We ran DFT (PBEsol) on monoclinic BaSeO$_{3}$ (barium selenite) [P2$_{1}$/m, monoclinic] and found that its mean atomic volume is 17.0 Å3/atom.
When monoclinic Mg$_{6}$Hf$_{2}$ZrIn$_{3}$ [C2/m, monoclinic] (pressure: 2 GPa) is calculated with DFT (PBEsol), the mean atomic volume is 20.2 Å3/atom.
When orthorhombic TaWRe$_{2}$P$_{4}$ [Fmm2, orthorhombic] is calculated with hybrid DFT (HSE06), the mean atomic volume is 14.3 Å3/atom.
When monoclinic YScO$_{4}$ [Cm, monoclinic] (pressure: 9 GPa) is calculated with DFT (LDA), the mean atomic volume is 10.6 Å3/atom.
When TiTaNbC3 [P-3m1] is calculated with DFT (PBEsol), the mean atomic volume is 10.6 Å3/atom.
We ran HISS on hexagonal Sr$_{2}$Ge$_{3}$Al [P$\bar{6}$m2, hexagonal] and found that its mean atomic volume is 25.2 Å3/atom.
We ran DFT (LDA) on MoIr3 [P63/mmc] and found that its mean atomic volume is 14.0 Å3/atom. Experimentally, it has a volume of 14.29 Å³/atom (diffraction).
When orthorhombic Sn$_{2}$CP$_{4}$ [Aea2, orthorhombic] is calculated with DFT (r2SCAN), the mean atomic volume is 25.9 Å3/atom.
When TaCuAl [Imma] is calculated with DFT (r2SCAN), the mean atomic volume is 14.3 Å3/atom.
When SrZnSi [P63/mmc] is calculated with HISS, the mean atomic volume is 23.9 Å3/atom.
When tetragonal Sc$_{3}$Cu$_{2}$Zn [P4/mmm, tetragonal] is calculated with MACE-MPA-0 (machine-learned potential), the mean atomic volume is 17.8 Å3/atom.
When tetragonal InAl$_{2}$P$_{3}$ [I$\bar{4}$m2, tetragonal] (+3% axial strain in the [001] direction) is calculated with PET-OMat-S (machine-learned potential), the mean atomic volume is 22.8 Å3/atom.
We ran MACE-MPA-0 (machine-learned potential) on triclinic Bi$_{2}$Sb$_{4}$O$_{8}$S [P$\bar{1}$, triclinic] and found that its mean atomic volume is 21.0 Å3/atom.
We ran DFT (PBEsol) on orthorhombic TaTiN$_{2}$ [Pmn2$_{1}$, orthorhombic] and found that its mean atomic volume is 12.4 Å3/atom.
We ran vdW-DF2 on trigonal Mg$_{3}$Cd$_{3}$Se$_{5}$Te [P3m1, trigonal] (-2.4% axial strain in the [0001] direction) and found that its mean atomic volume is 30.8 Å3/atom.
When monoclinic TaNb$_{3}$Pd$_{8}$ [C2/m, monoclinic] is calculated with PET-MAD-S 1.6 (machine-learned potential), the mean atomic volume is 15.6 Å3/atom.
We ran PET-MAD-S 1.6 (machine-learned potential) on monoclinic Zr$_{4}$Si$_{3}$Ge [Pm, monoclinic] and found that its mean atomic volume is 18.0 Å3/atom.
We ran PET-OMat-S (machine-learned potential) on tetragonal FeRh$_{4}$Ge$_{3}$ [P4/mmm, tetragonal] and found that its mean atomic volume is 14.2 Å3/atom.
When cubic MgSiF$_{6}$ (magnesium fluosilicate) [Fm$\bar{3}$m, cubic] is calculated with DFT (PBEsol), the mean atomic volume is 12.3 Å3/atom.
When WMo2Cr [P4mm] is calculated with hybrid DFT (HSE06), the mean atomic volume is 14.5 Å3/atom.
When Mg3Zn2Sn [P4/mmm] is calculated with DFT (PBEsol), the mean atomic volume is 19.3 Å3/atom.
When CsRbLiInH6 [P3m1] (+0.8% biaxial strain in the (0001) plane) is calculated with PET-MAD-S 1.6 (machine-learned potential), the mean atomic volume is 17.4 Å3/atom.
We ran DFT (PBEsol) on orthorhombic Cu$_{2}$O (red copper oxide) [Cmcm, orthorhombic] and found that its mean atomic volume is 12.8 Å3/atom. Measurements on Cu2O (Pn-3m) find a volume of 12.97 Å³/atom (diffraction).
When Al3BN3P [P3m1] is calculated with optB88-vdW, the mean atomic volume is 11.1 Å3/atom.
We ran rMS-RPBEl on Hf2ZnCu [P4/mmm] and found that its mean atomic volume is 17.2 Å3/atom.
When orthorhombic SnPbGe$_{2}$ [Pmc2$_{1}$, orthorhombic] (+0.8% (001) biaxial strain) is calculated with PET-OMAD-S (machine-learned potential), the mean atomic volume is 30.4 Å3/atom.
We ran hybrid DFT (HSE06) on Hf2MgN [Cmcm] and found that its mean atomic volume is 16.8 Å3/atom.
When tetragonal CsK$_{3}$S$_{2}$ [P$\bar{4}$m2, tetragonal] is calculated with DFT (r2SCAN), the mean atomic volume is 37.0 Å3/atom.
We ran PET-OMat-S (machine-learned potential) on monoclinic NbRh [P2/m, monoclinic] (pressure: 3 GPa) and found that its mean atomic volume is 15.8 Å3/atom. Experimentally, NbRh (P4/mmm) at ambient pressure has a volume of 15.38 Å³/atom (diffraction).
We ran ωB97X on Zn2CdHgS3Se [Amm2] (+2.25% biaxial strain in the (100) plane) and found that its mean atomic volume is 24.0 Å3/atom.
We ran r2SCAN+D3(BJ) on tetragonal Ti$_{3}$RuCd$_{2}$ [P4/mmm, tetragonal] and found that its mean atomic volume is 16.9 Å3/atom.
When rhombohedral CoPdGe$_{2}$Si$_{2}$ [R$\bar{3}$m, rhombohedral] is calculated with rev-vdW-DF2, the mean atomic volume is 15.5 Å3/atom.